DFT results

Task: estimate the HSE06 result for Zn₂BeI₆ in C222, orthorhombic.
Answer: computed band gap 3.73 eV

Task: estimate the HSE06 result for NbS2ICl in Cm.
Answer: computed band gap 2.24 eV

Task: estimate the DD-r²SCANH with spin-orbit coupling result for NaNbMoO6 in P21.
Answer: computed band gap 4.09 eV

Q: What does HSE06 give for LiGaGeO₄ in Imma, orthorhombic?
A: The computed band gap is 5.38 eV.

Task: estimate the HSE06 result for K₂Ga₂O(BO₃)₂ in P321, trigonal.
Answer: computed band gap 5.76 eV

Q: What does HSE06 give for AsTeI in P3m1, trigonal?
A: The computed band gap is 1.43 eV.

Task: estimate the HSE06 result for Li₂GeS₃ in Cmc2₁, orthorhombic.
Answer: computed band gap 2.27 eV

Task: estimate the PBE result for low-temperature covellite (CuS).
Answer: computed band gap 0.00 eV

Task: estimate the DD-RSH-CAM with spin-orbit coupling result for TlAgSe in P4/nmm, tetragonal.
Answer: computed band gap 0.78 eV

Task: estimate the HSE06 result for Nb₂O₂Cl₃F in C2, monoclinic.
Answer: computed band gap 1.73 eV

Q: What does DD-r²SCANH give for TiO2-II in Pbcn?
A: The computed band gap is 4.34 eV.
Experiment gives TiO2 (Pbcn) an optical gap of 3.18 eV (nanostructure, roughly, taken as an indirect gap, at an unstated temperature, by EELS and diffuse reflectance, on a nanocrystalline powder).

Task: estimate the HSE06 result for NaAs₄O₆Cl in C2/m, monoclinic.
Answer: computed band gap 4.63 eV

Q: What does HSE06 give for Li₃SbS₃ in R3m, rhombohedral?
A: The computed band gap is 3.45 eV.

Task: estimate the HSE06 result for LiHgAs2O6 in R-3.
Answer: computed band gap 3.54 eV

Task: estimate the r²SCAN+rVV10 result for La₂GeBr₂ in P-3m1, trigonal.
Answer: computed band gap 0.56 eV

Q: What does HSE06 give for KLaCd₂O₄ in P-3m1, trigonal?
A: The computed band gap is 2.58 eV.